First-principles data

When FeO (Fm-3m) is calculated with RPBE (remark: in its own antiferromagnetic order), the magnetic moment is 0.00 μB per atom. We ran RPA on rock-salt CrN (Fm-3m) (on the r2SCAN structure) and found that its formation energy from the elements is -0.63 eV/atom. In the lab, CrN (Fm-3m) shows a formation enthalpy of -117.2 kJ/mol (298 K). We ran r2SCAN+rVV10 on malayaite (CaO5SiSn) and found that its calculated smallest direct gap is 4.35 eV. When BiPS4 (Ibca) is calculated with rVV10, the volume per atom is 24.5 Å3/atom. Experiment gives it a volume of 24.13 Å³/atom (diffraction).